DFT results

Ba3GeAlSn2 (Imm2, No. 44) was studied in HSE06 hybrid DFT, where its lowest optical phonon at the zone centre (negative if imaginary) equals 39.86 cm⁻¹.

CdAsP (C2) was studied in RPA@r²SCAN (remark: doubtful: it includes the strain energy of another functional's geometry), where its formation energy equals 0.14 eV/atom.

Ta3Fe5 (R32, No. 155) was studied in r2SCAN meta-GGA, where its volume equals 13.9 Å³/atom.

Within SG4, ordered Sn0.3125Ge0.625Si0.0625 (P3m1, No. 156) is found to have a volume of 25.9 Å³/atom.

Within DFT-LDA, A15 Zr3Au (under biaxial strain of -3% in the (110) plane) is found to have a calculated band gap of 0.00 eV. Experimentally, unstrained Zr3Au (Pm-3n) has a band gap of 0 eV (a metal, no gap).

ordered Hf0.5Ti0.5Au (C2/m, No. 12) (uniaxially strained by +1.2% along [100]) was studied in PET-OMat-S (machine-learned potential), where its energy relative to the unstrained cell equals 0.989 meV/atom and its uniaxial stress, positive in tension equals 1.472 GPa.

Within MS-B86bl, C4H3BrN2 (P21/c) (at 3 GPa) is found to have a calculated smallest direct gap of 3.465 eV.

Within r2SCAN meta-GGA, PdPt4 (C2/m, No. 12) (uniaxially strained by -1% along [010]) is found to have a longest distance from Pd to its first shell of neighbours of 2.798 Å and a mean transverse strain of 0.392 %.

NiPbBr6 (R-3, No. 148) was studied in optB88-vdW, where its lowest optical phonon at the zone centre (negative if imaginary) equals 40.65 cm⁻¹.

Li2BaGeO4 (I-42m, No. 121) was studied in DFT-LDA, where its volume equals 12.6 Å³/atom.

CoIn6 (P4/mmm, No. 123) (uniaxially strained by +1% along [100]) was studied in r2SCAN meta-GGA, where its volume equals 23.2 Å³/atom.

Within r2SCAN meta-GGA, ZrBi2 (Pnma, No. 62) is found to have a volume of 27.0 Å³/atom.

Within optB88-vdW, beta-beryllium nitride (under biaxial strain of -1.5% in the (0001) plane) is found to have a hole mass (harmonic mean over directions) of 0.826 m_e, an energy relative to the unstrained cell of 5.933 meV/atom and a mean in-plane stress, positive in tension of -9.282 GPa.

MgSc2Rh (P4/mmm, No. 123) was studied in vdW-DF3-opt2 (remark: doubtful), where its density of states within about 0.2 eV of the Fermi level equals 0.832 states/eV per atom and its mean Fermi velocity equals 2.740 10⁵ m/s.

Within BEEF-vdW, Ti4Ru3Cu (Fmmm, No. 69) is found to have a density of states within about 0.4 eV of the Fermi level of 0.637 states/eV per atom.

Ba2CoAgN2 (Pmmm) was studied in GGA-PBEsol, where its net magnetic moment equals 0.00 μB/atom.

Within SCAN, CaSnC2O6 (R-3, No. 148) is found to have a volume of 13.1 Å³/atom.

Within MS2, Ba2Ni2Pd2Sb3 (I-4m2, No. 119) (at the lattice parameters of Ba2Pt2Pd2Sb3) is found to have a density of states within about 0.2 eV of the Fermi level of 0.624 states/eV per atom.

CoPd2IrGe8 (C2, No. 5) (at 3 GPa) was studied in MS-PBEl, where its density of states within about 0.4 eV of the Fermi level equals 0.296 states/eV per atom.

Within r2SCAN meta-GGA, UAsTe (P4/nmm) is found to have a net magnetic moment of 0.85 μB/atom. In the lab, UAsTe (I4/mmm) shows a saturation moment per atom of 0.43 μB (magnetization).

Sr2SiPtO6 (I4/m, No. 87) (at the lattice parameters of Sr2TiPtO6) was studied in HSE06 hybrid DFT, where its calculated smallest direct gap equals 1.447 eV.

Sr2SnI6 (R-3m) was studied in PET-OMAD-S+D3(BJ) (machine-learned potential), where its bulk modulus equals 16 GPa.

Na6CdSn2 (C2/m, No. 12) (under biaxial strain of -1% in the (100) plane) was studied in r2SCAN meta-GGA, where its volume equals 28.5 Å³/atom.

MgTiCu4 (F-43m, No. 216) was studied in PET-OMAD-S (machine-learned potential), where its lowest optical phonon at the zone centre (negative if imaginary) equals 91.31 cm⁻¹.